{"compound": "GaAsF6", "space_group": "R-3", "method": "HSE06", "calculated least direct gap [eV]": 5.64}
{"compound": "La2O5Zr", "space_group": "Pnma, orthorhombic", "method": "HSE06", "calculated least direct gap [eV]": 5.66, "calculated band gap with spin-orbit coupling [eV]": 5.58, "density [g/cm³]": 5.69, "energy above competing phases [meV/atom]": 16}
{"compound": "Hf3O8Si", "space_group": "P-43m, cubic", "method": "HSE06", "calculated least direct gap [eV]": 6.10, "calculated band gap with spin-orbit coupling [eV]": 6.06}
{"compound": "α-BLi3N2", "method": "HSE06", "calculated least direct gap [eV]": 5.25, "density [g/cm³]": 1.79, "energy above competing phases [meV/atom]": -169, "experimental value": "BLi3N2 (α, tetragonal, P42212): density 1.747 g/cm³ (calculated from X-ray cell)"}
{"compound": "CsDyBeTe3", "space_group": "Cmcm", "method": "HSE06", "remark": "4f levels left out", "calculated least direct gap [eV]": 2.07, "calculated band gap with spin-orbit coupling [eV]": 1.75}
{"compound": "BaMg2S3", "space_group": "Cmcm, orthorhombic", "method": "r2SCAN+rVV10", "calculated least direct gap [eV]": 2.89}
{"compound": "ThNiSn", "space_group": "F-43m", "method": "HSE06", "calculated least direct gap [eV]": 0.61}
{"compound": "Ga3N5Ra3", "space_group": "C2/c, monoclinic", "method": "HSE06", "calculated least direct gap [eV]": 1.97}
{"compound": "sulvanite-type Cu3Se4Ta", "method": "HSE06", "calculated least direct gap [eV]": 3.03}
{"compound": "GeIn2Se", "space_group": "I-42d, tetragonal", "method": "HSE06", "calculated least direct gap [eV]": 0.39, "density [g/cm³]": 5.33, "energy above competing phases [meV/atom]": 20}
{"compound": "Zn3Ta2O8", "space_group": "C2/c", "method": "HSE06", "calculated least direct gap [eV]": 5.40, "calculated band gap with spin-orbit coupling [eV]": 5.40, "density [g/cm³]": 7.09, "energy above competing phases [meV/atom]": -14, "experimental value": "band gap 4.5 eV (powder, UV-Vis diffuse reflectance)"}
{"compound": "CuTaO3", "space_group": "C2/m", "method": "HSE06", "calculated least direct gap [eV]": 3.05, "calculated band gap with spin-orbit coupling [eV]": 2.95, "density [g/cm³]": 6.87, "energy above competing phases [meV/atom]": 8, "experimental value": "CuTaO3 (R-3c): band gap 2.23 eV (powder, diffuse reflectance)"}
{"compound": "AgKTe3Zr", "space_group": "P21/m, monoclinic", "method": "HSE06", "calculated least direct gap [eV]": 0.67}
{"compound": "ordered MoTe0.5S1.5", "space_group": "P3m1, trigonal", "method": "HSE06", "calculated least direct gap [eV]": 1.26}
{"compound": "Al2(C8H22N2)(PO4)2F2", "space_group": "P-1", "method": "HSE06", "calculated least direct gap [eV]": 7.64}
{"compound": "ordered Mg0.75Zn0.25O", "space_group": "I4/mmm, tetragonal", "method": "HSE06", "calculated least direct gap [eV]": 5.51}
{"compound": "Ho2O2S", "space_group": "P-3m1", "method": "HSE06", "remark": "4f levels left out", "calculated least direct gap [eV]": 4.30, "calculated band gap with spin-orbit coupling [eV]": 4.03}
{"compound": "Be3Se4Zn", "space_group": "P-43m, cubic", "method": "r2SCAN+rVV10", "calculated least direct gap [eV]": 3.09}
{"compound": "BaLi2SiTe4", "space_group": "I-42m, tetragonal", "method": "r2SCAN", "calculated least direct gap [eV]": 1.07}
{"compound": "Cl6Li2Ti", "space_group": "P-31m, trigonal", "method": "HSE06", "calculated least direct gap [eV]": 3.44}
{"compound": "InS3Sc", "space_group": "R3m, rhombohedral", "method": "HSE06", "calculated least direct gap [eV]": 2.42, "calculated band gap with spin-orbit coupling [eV]": 2.39}
{"compound": "Ba3C3CoN3", "space_group": "P63/m, hexagonal", "method": "HSE06", "calculated least direct gap [eV]": 1.75, "calculated band gap with spin-orbit coupling [eV]": 1.18}
{"compound": "chalcopyrite As2BeSn", "space_group": "I-42d, tetragonal", "method": "r2SCAN", "calculated least direct gap [eV]": 1.20}
{"compound": "FeIrO4", "space_group": "I41md, tetragonal", "method": "HSE06", "calculated least direct gap [eV]": 0.71}